Calculated properties

With PET-OMat-S (machine-learned potential), we obtain for orthorhombic In<sub>2</sub>AlSb<sub>3</sub> (space group C222<sub>1</sub>, #20) an energy of formation of -0.12 eV/atom.
Calculations on tetragonal GaO (space group I4/mmm, #139) with revPBE0 yield a calculated smallest direct gap of 3.548 eV.
Calculations on monoclinic Cu<sub>2</sub>MgSiSe<sub>2</sub>Te<sub>2</sub> (space group C2, #5) with DFT (PBEsol) (remark: doubtful) yield a mean electronic relative permittivity of 10.04 and a long-wavelength refractive index (mean over directions) of 3.169.
Calculations on TiWB (space group Cmcm) with PET-MAD-S 1.6 (machine-learned potential) (remark: without LO-TO splitting) yield a top optical phonon of 661 cm-1.
Calculations on Na3VS2Se2 (space group Cmm2) with DFT (LDA) yield a calculated band gap of 1.61 eV.
Calculations on 2H-AgAlO<sub>2</sub> ((11-20) plane strained biaxially by -1.5%) with DFT (r2SCAN) yield a lattice constant a of 2.853 Å, a lattice constant c of 12.08 Å, a density of 6.434 g/cm³, a mean distance to the nearest neighbour of 1.936 Å, a shortest distance from Al to its first shell of neighbours of 1.889 Å and a longest distance from Al to its first shell of neighbours of 1.914 Å. In experiments on unstrained AgAlO2 (2H, P63/mmc), a = 2.896, c = 12.219 Å (single crystal, X-ray diffraction).
Calculations on MnPd2Pb (space group Fm-3m) with DFT (PBEsol) yield a net moment of 1.04 μB/atom.
Calculations on orthorhombic InAlPSb (space group P222<sub>1</sub>, #17) with mBEEF yield a volume of 27.2 Å³/atom.
Calculations on rhombohedral Rh<sub>2</sub>Cu<sub>3</sub> (space group R-3m, #166) ((0001) plane strained biaxially by +1%) with HSE03 yield a density of states within about 0.2 eV of the Fermi level of 0.667 states/eV per atom, an energy relative to the unstrained cell of 2.680 meV/atom and a mean in-plane stress, positive in tension of 3.254 GPa.
With hybrid DFT (HSE06), we obtain for monoclinic PbGe<sub>5</sub> (space group Cm, #8) a calculated band gap of 0.00 eV.
Calculations on cubic CaMnCr<sub>4</sub>Se<sub>8</sub> (space group F-43m, #216) ([111] axis strained uniaxially by +1%) with PET-OMat-S (machine-learned potential) yield a volume of 23.2 Å³/atom.
Calculations on tetragonal TiIrNiZn (space group I-4m2, #119) with SevenNet-l3i5 (machine-learned potential) yield an energy of formation of -0.58 eV/atom.
Calculations on rhombohedral ordered Mg<sub>0.75</sub>Cd<sub>0.25</sub>O (space group R-3m, #166) with M06-SX yield a calculated band gap of 4.31 eV.
With TPSS, we obtain for VPt2Se4Te2 (space group C2/m) a net moment of 0.18 μB/atom.
With DFT (r2SCAN), we obtain for tetragonal PdGeSi (space group I4mm, #107) a density of states within about 0.2 eV of the Fermi level of 0.441 states/eV per atom and a mean Fermi velocity of 8.654 10⁵ m/s.
With DFT (r2SCAN), we obtain for rhombohedral Pd<sub>3</sub>Si<sub>2</sub> (space group R-3m, #166) a lowest optical phonon at the zone centre (negative if imaginary) of 60.46 cm⁻¹.
Calculations on tetragonal Ni<sub>4</sub>AuIn<sub>3</sub> (space group P4/mmm, #123) with DFT (r2SCAN) yield an energy of formation of -0.09 eV/atom.
Calculations on orthorhombic ScAlTa<sub>2</sub>O<sub>8</sub> (space group Cmmm, #65) with DFT (r2SCAN) yield an energy of formation of -3.32 eV/atom.
Calculations on Y2Si3N6 (space group C2/m) with PET-OMat-S (machine-learned potential) yield an energy of formation of -1.11 eV/atom.
With DFT (r2SCAN), we obtain for tetragonal BaCo<sub>2</sub>Sb<sub>2</sub> (space group I4/mmm, #139) a bulk modulus of 54 GPa.
With DFT (PBEsol), we obtain for cubic Ba<sub>2</sub>AgSb (space group Fm-3m, #225) a calculated band gap of 0.17 eV.
With DFT (PBEsol), we obtain for cubic VFe<sub>3</sub> (space group Pm-3m, #221) ([111] axis strained uniaxially by +1%) (remark: doubtful; without LO-TO splitting) a top optical phonon of 330 cm-1.
Calculations on hexagonal ordered Mg<sub>0.5</sub>Zn<sub>1.5</sub>Pt (space group P6/mmm, #191) with rev-vdW-DF2 yield a density of states within about 0.2 eV of the Fermi level of 0.323 states/eV per atom.
With hybrid DFT (HSE06), we obtain for trigonal ordered Sc<sub>0.5</sub>Ga<sub>0.5</sub>N (space group P3m1, #156) ([1-100] axis strained uniaxially by -1.5%) a volume of 12.8 Å³/atom.
Calculations on tetragonal Sc<sub>3</sub>RuAg<sub>2</sub> (space group P4/mmm, #123) with PET-OMat-S (machine-learned potential) yield a bulk modulus of 92 GPa.
With DFT (LDA), we obtain for trigonal YAgSe<sub>2</sub> (space group P-3m1, #164) a mean electron mass of 0.35 m_e.
With r²SCAN-L, we obtain for monoclinic AuGeAs<sub>2</sub> (space group C2/m, #12) (P = 5 GPa) a volume of 19.4 Å³/atom.
With hybrid DFT (HSE06), we obtain for tetragonal Ta<sub>4</sub>WV (space group P4/mmm, #123) a bulk modulus of 217 GPa.
Calculations on monoclinic K<sub>5</sub>InO<sub>4</sub> (space group P2/m, #10) with SevenNet-l3i5 (machine-learned potential) (remark: doubtful: it relaxed to a cell whose proportions differ from the given one's by over 8%; without LO-TO splitting) yield a top optical phonon of 412 cm-1.
With DFT (PBEsol), we obtain for rhombohedral CdPb<sub>3</sub>S<sub>3</sub>Se (space group R3m, #160) an energy of formation of -0.54 eV/atom.
With optB86b-vdW, we obtain for hexagonal MoTe<sub>2</sub> ([1-100] axis strained uniaxially by +0.75%) a calculated smallest direct gap of 0.977 eV. In experiments on unstrained MoTe2 (P63/mmc), the smallest direct gap is 1.03 eV (room-temperature photoluminescence).
Calculations on Ag3Pt (space group I4/mmm) with DFT (PBEsol) yield a density of states within about 0.2 eV of the Fermi level of 0.300 states/eV per atom, a mean Fermi velocity of 8.963 10⁵ m/s, a shear modulus (Hill average) of 43.57 GPa, a Young's modulus (Hill average) of 119.4 GPa, an elastic constant C11 of 188.6 GPa and an elastic constant C12 of 130.2 GPa.